PBEsol gives Sc₆AsPS₄ [C2/m, no. 12] a DOS near EF (about ±0.4 eV) of 0.424 states/eV per atom.
PBEsol gives ordered AlP₀.₄As₀.₄Sb₀.₂ [R3m, no. 160] (remark: without LO-TO splitting) a highest Γ-point phonon frequency of 442 cm⁻¹.
PET-OMat-S (machine-learned potential) predicts that Ga2AlNAs2 [I-4m2] (at 2.5 GPa) has a mean atomic volume of 18.5 Å3/atom.
r2SCAN gives MgSc₂SeSTe₂ [P1, no. 1] (on the lattice of MgIn2SeSTe2) a lowest zone-center optical phonon frequency (negative if imaginary) of 49.07 cm⁻¹, an average high-frequency dielectric constant of 5.512 and a zero-frequency electronic refractive index (directional average) of 2.348.
PET-OMat-S (machine-learned potential) gives TiTa2Mn3 [P4/mmm] a lowest zone-center optical phonon frequency (negative if imaginary) of 76.95 cm⁻¹.
As measured, Ti (P63/mmc) has a volume of 17.64 Å³/atom (diffraction). PET-OMat-S (machine-learned potential) gives omega-phase Ti a mean atomic volume of 17.1 Å3/atom.
LDA+U gives FeScF₆ [R3̄, no. 148] (on the lattice of FeAuF6) a calculated band gap of 2.97 eV.
In the lab, AlN (F-43m) shows a band gap of 5.34 eV (zincblende). mBJ predicts that 3C-AlN has a calculated band gap of 4.82 eV.
HSE06 gives HfNb2WP4 [Pmm2] a mean atomic volume of 15.8 Å3/atom.
r²SCAN+SOC predicts that Al5P3BiSb [R3m] has a formation energy per atom of -0.39 eV per atom.
r2SCAN gives Ta₂O₅ [Pmmn, no. 59] (remark: doubtful: two programs disagree under PBEsol) a mean nearest-neighbour (NN) spacing of 1.902 Å and a min. O–1NN distance of 1.860 Å.
HSE06 gives FePt4 [I4/m] a bulk elastic modulus of 238 GPa.
r²SCAN+SOC gives FrAg3S2 [P-3m1] a mean atomic volume of 32.4 Å3/atom.
MACE-MPA-0 (machine-learned potential) predicts that Y₂RuZn [P4/mmm, no. 123] (remark: without LO-TO splitting) has a highest Γ-point phonon frequency of 162 cm⁻¹.
PET-OMAD-S (machine-learned potential) predicts that ordered Sn₀.₅Ge₀.₅S₂ [I4̄, no. 82] (+1.5% biaxial strain in the (100) plane) (remark: without LO-TO splitting) has a highest Γ-point phonon frequency of 380 cm⁻¹.
r2SCAN gives CaPbSe₂ [P4/mmm, no. 123] a formation energy per atom of -1.49 eV per atom.
Measurements on Cd0.8Hg0.2Te (alloy, F-43m) find a band gap of 1.05 eV (300 K, optical transmission). r2SCAN predicts that ordered Cd₀.₈Hg₀.₂Te [R3m, no. 160] has a calculated direct band gap of 0.603 eV.
In experiments on WTe2 (1T' monolayer, Pmn21), the band gap is 0.06 eV (monolayer, film, doped, ARPES). vdW-DF-cx predicts that 2H-WTe₂ (-0.8% uniaxial strain along [0001]) has a calculated band gap of 0.70 eV.
LDA predicts that VWCr₂ [Fm3̄m, no. 225] has an elastic stiffness c44 of 88.72 GPa, a Poisson's ratio from the Hill-averaged bulk and shear moduli of 0.321, a longitudinal sound velocity vl (polycrystalline) of 6.253 km/s, a vt (polycrystal) of 3.212 km/s and a θD from the mean sound velocity of 462.5 K.
r2SCAN predicts that InGa₂Al₃Sb₆ [P3m1, no. 156] has a calculated direct band gap of 0.400 eV.
rVV10 gives Mg2ScAl [P4/mmm] (remark: without LO-TO splitting) a highest Γ-point phonon frequency of 290 cm⁻¹.
PBEsol predicts that Hf₂Sn [P6₃/mmc, no. 194] has a c-axis resistivity–mean free path product of 16.77 10⁻¹⁶ Ω m², a Poisson's ratio from the Hill-averaged bulk and shear moduli of 0.297, a longitudinal sound velocity vl (polycrystalline) of 3.984 km/s, a vt (polycrystal) of 2.139 km/s and a θD from the mean sound velocity of 258.5 K.
r²SCAN+rVV10+SOC predicts that CsTlTaSI5 [Imm2] has a mean atomic volume of 38.5 Å3/atom.
LDA gives CuCNSe [P63mc] (remark: doubtful: it includes the strain energy of another functional's geometry) a formation energy per atom of 0.29 eV per atom.